DFT results

PET-MAD-S 1.6 (machine-learned potential) predicts that cubic LaAlO3 (space group Pm-3m) (-2.25% biaxial strain in the (001) plane) has a mean atomic volume of 10 Å³ per atom. Measurements on unstrained LaAlO3 (Pm-3m) find a volume of 11.11 Å³/atom (diffraction).
DFT-PBEsol gives In2B3P5 (space group Imm2) a mean atomic volume of 16 Å³ per atom.
DFT-PBEsol predicts that palladium silicide (Pd2Si) (space group P63/mmc, hexagonal) (P = 20 GPa) has a mean atomic volume of 13 Å³ per atom. In the lab, Pd2Si (P-62m) at ambient pressure shows a volume of 13.94 Å³/atom (diffraction).
DFT-PBEsol predicts that AlAs7In6 (space group Cm, monoclinic) has a mean atomic volume of 27 Å³ per atom.
LAK predicts that In2GaBP4 (space group Pm) has a mean atomic volume of 21 Å³ per atom.
DFT-PBEsol gives ordered Hf0.5Ti0.5O2 (space group C2/m, monoclinic) (-1.2% (001) biaxial strain) a mean atomic volume of 12 Å³ per atom.
EAM (force field) predicts that Co2PtNi2 (space group R-3m) (+0.8% biaxial strain in the (0001) plane) has a mean atomic volume of 12 Å³ per atom.
PET-OMat-S (machine-learned potential) predicts that MoO9TeW (space group P-3m1, trigonal) (P-3m1 ordering, 100% unlike pairs) has a mean atomic volume of 14 Å³ per atom.
DFT-PBE predicts that sodium hexafluoroantimonate (NaSbF6) (space group Fm-3m, cubic) has a mean atomic volume of 19 Å³ per atom. In the lab, it shows a volume of 17.13 Å³/atom (diffraction).
DFT-PBE predicts that ordered Cd0.25Hg0.25Zn0.5S (space group P3m1, trigonal) (+1% (0001) biaxial strain) has a mean atomic volume of 24 Å³ per atom.
PET-OMAD-S (machine-learned potential) gives CsNaS (space group P4/nmm) a mean atomic volume of 29 Å³ per atom. Experimentally, CsNaS (P4/nmm) has a volume of 30.43 Å³/atom (diffraction).
MS2 gives rock-salt RbCl (space group Fm-3m) (at 1.5 GPa) a mean atomic volume of 33 Å³ per atom. As measured, RbCl (Fm-3m) at ambient pressure has a volume of 35.63 Å³/atom (diffraction).
DFT-r2SCAN gives ordered In0.8Al0.2P0.4As0.6 (space group I-4m2, tetragonal) a mean atomic volume of 26 Å³ per atom.
rev-vdW-DF2 predicts that aluminum nitride (AlN) (space group P63/mmc, hexagonal) has a mean atomic volume of 15 Å³ per atom. Experiment gives AlN (P63mc) a volume of 10.43 Å³/atom (diffraction).
PET-MAD-S 1.6 (machine-learned potential) gives ordered Ge0.25Si0.75O2 (space group C2, monoclinic) (-1.5% uniaxial deformation along [010]) a mean atomic volume of 14 Å³ per atom.
PET-OMAD-S (machine-learned potential) predicts that GeRuSe4 (space group Cmmm, orthorhombic) (P = 1 GPa) has a mean atomic volume of 21 Å³ per atom.